Computed values

* SiSn (space group F4̄3m, No. 216): PBEsol shear modulus (Hill average) 38.10 GPa, Young's modulus (Hill average) 94.71 GPa, energy relative to the R-3m structure -84.28 meV/atom, Poisson's ratio (Hill average) 0.243, Vickers hardness (empirical estimate) 5.753 GPa
* chromium niobium carbide CrNbC₂ (space group P6̄m2, No. 187): MACE-MPA-0 (machine-learned potential) (remark: without LO-TO splitting) top optical phonon 525 cm-1
* NaCl-type ScBi: PBE lattice constant a 6.027 Å, density 7.704 g/cm³, mean distance to the nearest neighbour 3.014 Å; vs experiment: a = 5.954 Å (NaCl type, X-ray diffraction)
* yttrium gallium aluminum nitride YGaAl₂N₄ (space group C2/m, No. 12), uniaxially strained by +1% along [100], zero transverse strain: r2SCAN (remark: doubtful) hole mass (harmonic mean over directions) 0.492 m_e
* Mg3Zn5O8 (space group P3m1), +1% biaxial strain in the (11-20) plane: PBEsol volume 12.0 Å³/atom
* GeSi₂C₃ (space group P3m1, No. 156): r2SCAN+rVV10 calculated band gap 0.00 eV
* Cd-Ga compound Cd₃Ga₅ (space group Pmm2, No. 25): r2SCAN (remark: doubtful: it includes the strain energy of another functional's geometry) energy of formation 0.13 eV/atom
* beta-Co: LDA density of states within about 0.2 eV of the Fermi level 1.100 states/eV per atom, mean Fermi velocity 3.919 10⁵ m/s, spin polarisation near the Fermi level -73.48 %, shear modulus (Hill average) 122.4 GPa, Young's modulus (Hill average) 318.0 GPa, elastic constant C11 361.4 GPa; vs experiment: Young's modulus = 199.7 GPa (β (fcc), 298 K), C11 = 225 GPa (298 K); Co (hcp, P63/mmc): shear modulus = 76.4 GPa
* H₂SnMoO₆ (space group R3̄, No. 148): WC calculated smallest direct gap 1.897 eV
* TiHfGe₂Si₂ (space group C2, No. 5): PET-OMAD-S (machine-learned potential) lowest optical phonon at the zone centre (negative if imaginary) 115.6 cm⁻¹
* ZrNbSi2 (space group Pmmm): LDA density of states within about 0.2 eV of the Fermi level 0.562 states/eV per atom, mean Fermi velocity 5.154 10⁵ m/s
* monoclinic InGaO₃, +3% (001) biaxial strain: PBEsol lattice constant a 13.39 Å, lattice constant b 3.330 Å, lattice constant c 5.920 Å, density 5.993 g/cm³, mean distance to the nearest neighbour 1.915 Å, shortest distance from O to its first shell of neighbours 1.833 Å
* Ti-Mo-Ni compound Ti₂Mo₃Ni (space group P3m1, No. 156): PBEsol calculated band gap 0.00 eV
* Sn4C3Ge (space group R3m), +1.6% biaxial strain in the (0001) plane: LDA volume 18.1 Å³/atom
* NbW3Se8, sheet: RPBE (remark: doubtful: the average over energy may be far from the value at the Fermi level itself, and can even change the other way) density of states within about 0.2 eV of the Fermi level 0.437 states/eV per atom
* Si5C7 (space group Amm2): r2SCAN+rVV10 volume 13.3 Å³/atom
* cubic WO₃: r2SCAN shear modulus (Hill average) 136.4 GPa, Young's modulus (Hill average) 347.8 GPa, energy relative to the P6/mmm structure -0.81 meV/atom, Poisson's ratio (Hill average) 0.275, longitudinal speed of sound in a polycrystal 7.912 km/s, transverse speed of sound in a polycrystal 4.408 km/s
* Sr4BiNbO8 (space group C2/m): SevenNet-l3i5 (machine-learned potential) energy of formation -2.44 eV/atom
* magnesium zinc oxide Mg₂ZnO₃ (space group C2/m, No. 12), -2% (001) biaxial strain: rigid-ion Morse (force field) energy relative to the unstrained cell 8.585 meV/atom, mean in-plane stress, positive in tension -7.603 GPa
* Fe-Co-Ni compound Fe₂Co₃Ni₃ (space group P4̄m2, No. 115): EAM (force field) elastic constant C44 107.3 GPa
* Pt-Ru-Ga-Al compound PtRu₂GaAl₂ (space group Cmmm, No. 65): PET-OMat-S (machine-learned potential) shear modulus (Hill average) 97.81 GPa, Young's modulus (Hill average) 251.1 GPa
* hafnium titanium oxide HfTi₃O₈ (space group C2/m, No. 12), -1.6% uniaxial strain parallel to [001]: PBE lattice constant a 9.465 Å, lattice constant b 6.093 Å, lattice constant c 4.632 Å, density 5.596 g/cm³, mean distance to the nearest neighbour 1.974 Å, shortest distance from Ti to its first shell of neighbours 1.952 Å
* copper manganese oxide CuMnO₂ (space group P1̄, No. 2), +3% (001) biaxial strain: PBEsol net moment 0.00 μB/atom
* magnesium tantalum oxide MgTa₂O₆ (space group Cmmm, No. 65): LDA (remark: doubtful: it includes the strain energy of another functional's geometry) energy relative to the P42/mnm order 52.35 meV/atom
* titanium rhenium selenide TiReSe₄ (space group P6̄m2, No. 187), at the lattice parameters of WReSe₄: PBE+D3(BJ) mean distance to the nearest neighbour 2.521 Å, mean distance from the Ti site to its 6 nearest neighbours 2.518 Å
* sodium lithium hydride NaLi₂H₃ (space group P3̄m1, No. 164), -1% uniaxial strain parallel to [112̄0]: PBEsol lattice constant a 3.023 Å, lattice constant c 7.433 Å, density 1.133 g/cm³, mean distance to the nearest neighbour 2.099 Å, shortest distance from Li to its first shell of neighbours 2.063 Å, longest distance from Li to its first shell of neighbours 2.088 Å
* hexagonal HfB₂, uniaxially strained by +1.6% along [0001], zero transverse strain: MACE-MPA-0 (machine-learned potential) (remark: without LO-TO splitting) top optical phonon 724 cm-1
* monoclinic Ag₃VO₄, +3% (001) biaxial strain: PBE hole mass (harmonic mean over directions) 1.288 m_e, energy relative to the unstrained cell 4.473 meV/atom, mean in-plane stress, positive in tension 1.561 GPa
* CuPt-ordered InGaP₂, -3.6% (101̄0) biaxial strain: PBE energy relative to the unstrained cell 27.84 meV/atom, mean in-plane stress, positive in tension -5.359 GPa
* MgZn2In2O6 (space group R3m), +2.4% biaxial strain in the (0001) plane: PBE energy relative to the unstrained cell 11.38 meV/atom, mean in-plane stress, positive in tension 5.348 GPa
* CoPtNi (space group P3m1): WC calculated band gap 0.00 eV
* vanadium tin sulfide VSnS₄ (space group P2/m, No. 10): PBE+D3(BJ) (remark: not the ground state) density of states within about 0.4 eV of the Fermi level 0.511 states/eV per atom, largest spin moment on one atom 0.805 μB